First-principles data

- monoclinic Bi₂Pb₂Te₅ (space group No. 8), (010) surface plane, thickness t = 12.7 Å: DFT (PBEsol) VBM depth below vacuum 4.8 eV
- 3R-MoS2 (space group R3m), sheet, 1 layer: DFT (PBEsol) VBM depth below vacuum 6.0 eV; vs lab value: MoS2 (2H monolayer, P63/mmc): ionisation energy = 6.02 eV (monolayer, UPS)
- Cd4SSeTe2 (space group R3m), (11-20) surface, 8.8 Å film: r2SCAN meta-GGA VBM depth below vacuum 5.8 eV
- rhombohedral scandia (space group No. 160), (112̄0) surface plane, thickness t = 10.2 Å: PW91 VBM depth below vacuum 5.2 eV
- CuPt-ordered GaInSb₂, (112̄0) surface plane, thickness t = 8.9 Å: DFT-LDA VBM depth below vacuum 4.8 eV
- GaN, (10-10) film, about 8 Å thick, with Sc for the outermost Ga: DFT (PBE) VBM depth below vacuum 3.6 eV
- Pb₃SnS₂Se₂, sheet: SCAN (remark: doubtful) VBM depth below vacuum 4.6 eV
- WSeS (space group C2/m), sheet, 3 layers: rev-vdW-DF2 VBM depth below vacuum 5.1 eV
- zirconium dioxide, (100) film, approx. thickness 8 Å, Se instead of the outermost O: SCAN VBM depth below vacuum 6.7 eV
- monoclinic BiSbTe₃ (space group No. 10), sheet, 2L: PBE+D3(BJ) VBM depth below vacuum 4.8 eV
- monoclinic ZrHfS₄ (space group No. 10), sheet, 2L: HSE06 hybrid DFT VBM depth below vacuum 6.9 eV
- BiSbSe₃, sheet: DFT (PBE) VBM depth below vacuum 5.6 eV